Computed values

DFT (r2SCAN) gives scandium pyrogermanate [P21/m] a formation energy of -2.69 eV/atom. DFT (r2SCAN) gives Na3Ba2Si2 [C2/m] a formation energy of -0.17 eV/atom. DFT (PBEsol) gives Sc2La2Si2O [I4/mmm] a formation energy of -1.48 eV/atom. r2SCANh predicts that Nb2Hg2O7 pyrochlore has a formation energy of -2.01 eV/atom. DFT (r2SCAN) predicts that Sn4Ag4Y3 [Immm] has a formation energy of -0.54 eV/atom. hybrid DFT (HSE06) predicts that Bi2Te [P-3m1] has a formation energy of -0.14 eV/atom. DFT (r2SCAN) gives Rh7Ti4Ge6 [Im-3m] a formation energy of -0.73 eV/atom. DFT (r2SCAN) predicts that CdMg2S3 [Cmc21] has a formation energy of -1.37 eV/atom. rev-vdW-DF2 predicts that AuPS4 [P-1] has a formation energy of -0.14 eV/atom. r2SCAN+U predicts that Cu2Y2O5 [Pnma] has a formation energy of -2.51 eV/atom. As measured, Cu2Y2O5 (Pna21) has a formation enthalpy of -2210 kJ/mol (powder, 298.15 K). rev-vdW-DF2 gives AuLiS [Fddd] a formation energy of -0.75 eV/atom. r2SCAN+U gives zinc aluminate spinel [Fd-3m] a formation energy of -2.98 eV/atom. Experimentally, it has a formation enthalpy of -2067 kJ/mol (cubic). r2SCAN+U gives Ti2Ni3Li5O10 [P-1] a formation energy of -2.26 eV/atom. r2SCAN+rVV10 gives Zr4N [Cmce] a formation energy of -0.86 eV/atom. r2SCAN+rVV10 predicts that Ga11Ca3 [Immm] has a formation energy of -0.41 eV/atom. DFT (r2SCAN) predicts that VCa6O8 [Fm-3m] has a formation energy of -3.12 eV/atom. DFT (r2SCAN) gives GaRa3 [P63/m] a formation energy of -0.14 eV/atom. DFT (r2SCAN) gives AuSrBaN [Cmcm] a formation energy of -0.75 eV/atom. r2SCAN+rVV10 predicts that BiPdCs [P21/m] has a formation energy of -0.40 eV/atom. DFT (r2SCAN) gives orthorhombic perovskite SRO a formation energy of -2.05 eV/atom. DFT (r2SCAN) predicts that GaSiP [R3m] has a formation energy of -0.32 eV/atom. DFT (r2SCAN) gives Ir3Fe9B4 [Pm] a formation energy of -0.20 eV/atom. DFT (r2SCAN) gives ordered In1.5Al0.5O3 [R-3] a formation energy of -2.20 eV/atom. DFT (r2SCAN) predicts that TaTi7N8 [Fm-3m] has a formation energy of -1.84 eV/atom. DFT (PBEsol) gives Ti2HfScSb2 [I4mm] a formation energy of -0.66 eV/atom. DFT (PBEsol) gives Sr4Se3 [R-3m] a formation energy of -1.74 eV/atom. hybrid DFT (HSE06) predicts that Sn5W8O22 [P63/m] has a formation energy of -1.80 eV/atom. hybrid DFT (HSE06) gives Sc2GeS [R-3m] a formation energy of -1.46 eV/atom. r2SCAN+U predicts that VTi2O4 [Cmmm] has a formation energy of -2.80 eV/atom. DFT (r2SCAN) predicts that Ni4CaB [P6/mmm] has a formation energy of -0.28 eV/atom. r2SCAN+U predicts that tetragonal VPbO3 has a formation energy of -2.06 eV/atom. PBE0 predicts that alpha-gallium(III) oxide [R-3c] has a formation energy of -1.94 eV/atom. As measured, Ga2O3 (C2/m) has a formation enthalpy of -259.9 kcal/mol (298 K).